[DFT (PBEsol)] L21 AlCu₂Ti, -1% isotropic strain within the (110) plane: atomic volume = 13.0 Å3/atom [measured: unstrained AlCu2Ti (Fm-3m): volume = 13.66 Å³/atom (diffraction)]
[rVV10] AlCl₃ in R-3, #148, 3 GPa: atomic volume = 20.3 Å3/atom [measured: AlCl3 (C2/m) at ambient pressure: volume = 22.09 Å³/atom (diffraction)]
[hybrid DFT (HSE06)] HgZn₂Mg₃S₆ in P3m1, #156: density ρ = 3.702 g/cc, mean nearest-neighbour distance = 2.412 Å, length of lattice vector a = 3.982 Å, c-axis lattice parameter = 19.49 Å, average distance from the Zn site to its 4 nearest neighbors = 2.394 Å
[hybrid DFT (HSE06)] VAgBaNaSe₄ in I-4, #82: atomic volume = 27.9 Å3/atom
[DFT (r2SCAN)] ZnTe in F-43m (remark: without LO-TO splitting): highest-frequency Γ mode without LO–TO splitting = 176 cm⁻¹ [measured: highest zone-centre phonon = 177 cm⁻¹ (zinc blende, single crystal, 300 K, off-resonance Raman)]
[PET-MAD-S 1.6 (machine-learned potential)] Bi₂BeK₂Cs₂ in R-3m, #166: bulk modulus = 11 GPa
[r2SCAN+SOC] PtTeSe in P3m1, #156: atomic volume = 23.9 Å3/atom
[DFT (r2SCAN)] Ga6P2As3Sb in P-4m2, +3% biaxial strain in the (001) plane: energy difference ΔE with respect to the unstrained lattice = 14.96 meV atom⁻¹, mean biaxial stress (tension positive) = 3.370 GPa